Computed values

| crystal | space group | case | theory | remark | result | expt. |
|---|---|---|---|---|---|---|
| Bi2 Ca2 Cs1 K1 | P4mm | - | hybrid DFT (HSE06) | - | threshold energy for strong absorption (10 per micrometer) 2.416 eV; reflectance at 589 nm 25.82 %; refractive index at 589 nm 3.050; optical extinction coefficient at a wavelength of 589 nm 0.210; refractive index at 193 nm 0.923; optical extinction coefficient at a wavelength of 193 nm 1.076 | - |
| Al2 As1 Ca4 Ge2 P1 | Pm | - | r²SCANh | - | threshold energy for strong absorption (10 per micrometer) 2.126 eV; reflectance at 589 nm 36.74 %; refractive index at 589 nm 4.027; refractive index at 193 nm 1.296; optical extinction coefficient at a wavelength of 193 nm 2.169 | - |
| Bi2 Ca2 O7 | C2/m | - | DFT (r2SCAN) | - | threshold energy for strong absorption (10 per micrometer) 2.213 eV; reflectance at 589 nm 19.38 %; refractive index at 589 nm 2.517; optical extinction coefficient at a wavelength of 589 nm 0.345; refractive index at 193 nm 1.575; optical extinction coefficient at a wavelength of 193 nm 0.424 | - |
| Ga1 O4 Sb1 | P2/c | - | DFT (r2SCAN) | - | threshold energy for strong absorption (10 per micrometer) 4.348 eV; reflectance at 589 nm 12.55 %; refractive index at 589 nm 2.097; optical extinction coefficient at a wavelength of 589 nm 0.002; refractive index at 193 nm 2.121; optical extinction coefficient at a wavelength of 193 nm 0.474 | - |
| Ag3 P11 | Cm | +2% (100) biaxial strain, out-of-plane dimension fixed | hybrid DFT (HSE06) | - | threshold energy for strong absorption (10 per micrometer) 2.410 eV; reflectance at 589 nm 33.44 %; refractive index at 589 nm 3.739; optical extinction coefficient at a wavelength of 589 nm 0.109; refractive index at 193 nm 1.944; optical extinction coefficient at a wavelength of 193 nm 2.214 | - |
| Ac2HfN2Se2 | I4/mmm | - | revPBE0 | - | threshold energy for strong absorption (10 per micrometer) 3.894 eV; reflectance at 589 nm 20.82 %; refractive index at 589 nm 2.679; optical extinction coefficient at a wavelength of 589 nm 0.000; refractive index at 193 nm 2.996; optical extinction coefficient at a wavelength of 193 nm 1.390 | - |
| O3 S1 | P2$_1$/c | under biaxial strain of +3% in the (001) plane | DD-RSH-CAM | - | threshold energy for strong absorption (10 per micrometer) 11.47 eV; reflectance at 589 nm 4.137 %; refractive index at 589 nm 1.511; optical extinction coefficient at a wavelength of 589 nm 0.000; refractive index at 193 nm 1.579; optical extinction coefficient at a wavelength of 193 nm 0.000 | - |
| Sr3Ga3Si2SbO14 | P321 | - | hybrid DFT (HSE06) | - | threshold energy for strong absorption (10 per micrometer) 6.273 eV; reflectance at 589 nm 6.946 %; refractive index at 589 nm 1.716; optical extinction coefficient at a wavelength of 589 nm 0.000; refractive index at 193 nm 2.045; optical extinction coefficient at a wavelength of 193 nm 0.218 | - |
| thortveitite-type Sc$_2$Si$_2$O$_7$ | - | under an applied pressure of 10 GPa | DFT (PBEsol) | - | threshold energy for strong absorption (10 per micrometer) 5.404 eV; reflectance at 589 nm 10.42 %; refractive index at 589 nm 1.954; optical extinction coefficient at a wavelength of 589 nm 0.000; refractive index at 193 nm 2.357; optical extinction coefficient at a wavelength of 193 nm 0.751 | Sc2Si2O7 (thortveitite, C2/m) at ambient pressure: refractive index = 1.793 (single crystal, at 589 nm, middle principal value) |
| BaSc4O7 | Pmn21 | on the lattice of BaGa4O7 | DFT (r2SCAN) | - | threshold energy for strong absorption (10 per micrometer) 5.213 eV; reflectance at 589 nm 11.60 %; refractive index at 589 nm 2.033; optical extinction coefficient at a wavelength of 589 nm 0.000; refractive index at 193 nm 2.824; optical extinction coefficient at a wavelength of 193 nm 0.848 | - |
| Al2 As2 Bi2 Ga1 In1 | Cm | in the InAl$_2$GaAs$_2$Sb$_2$ lattice | hybrid DFT (HSE06) | - | threshold energy for strong absorption (10 per micrometer) 2.050 eV; reflectance at 589 nm 37.72 %; refractive index at 589 nm 4.113; optical extinction coefficient at a wavelength of 589 nm 0.523; refractive index at 193 nm 1.190; optical extinction coefficient at a wavelength of 193 nm 2.561 | - |
| Li8 O16 Se3 Te1 | P2 | - | DFT (PBEsol) | - | threshold energy for strong absorption (10 per micrometer) 2.902 eV; reflectance at 589 nm 13.78 %; refractive index at 589 nm 2.180; optical extinction coefficient at a wavelength of 589 nm 0.001; refractive index at 193 nm 2.293; optical extinction coefficient at a wavelength of 193 nm 0.115 | - |
| CsRb2Au3Sb2 | R-3m | - | hybrid DFT (HSE06) | - | threshold energy for strong absorption (10 per micrometer) 2.369 eV; reflectance at 589 nm 29.36 %; refractive index at 589 nm 3.364; optical extinction coefficient at a wavelength of 589 nm 0.080; refractive index at 193 nm 1.188; optical extinction coefficient at a wavelength of 193 nm 1.283 | - |
| BaCaAl4Se4Te4 | C222 | - | AM05 | - | threshold energy for strong absorption (10 per micrometer) 2.915 eV; reflectance at 589 nm 24.62 %; refractive index at 589 nm 2.970; optical extinction coefficient at a wavelength of 589 nm 0.000; refractive index at 193 nm 1.521; optical extinction coefficient at a wavelength of 193 nm 2.109 | - |
| Ir4 S3 Sb4 Te1 | R3 | in the Ir$_4$Bi$_4$TeS$_3$ lattice | hybrid DFT (HSE06) | - | threshold energy for strong absorption (10 per micrometer) 2.334 eV; reflectance at 589 nm 40.03 %; refractive index at 589 nm 4.429; optical extinction coefficient at a wavelength of 589 nm 0.256; refractive index at 193 nm 2.067; optical extinction coefficient at a wavelength of 193 nm 2.433 | - |
| Ge1 Mg2 O4 | C2/m | in the Mg$_2$SnO$_4$ lattice | mTASK | doubtful: a control may not isolate what it is meant to, or may not be quite as described | threshold energy for strong absorption (10 per micrometer) 6.065 eV; reflectance at 589 nm 5.677 %; refractive index at 589 nm 1.626; refractive index at 193 nm 1.861; optical extinction coefficient at a wavelength of 193 nm 0.207 | unstrained Ge1 Mg2 O4 (Fd-3m): refractive index = 1.769 (powder, at 589 nm, grain immersion in white light) |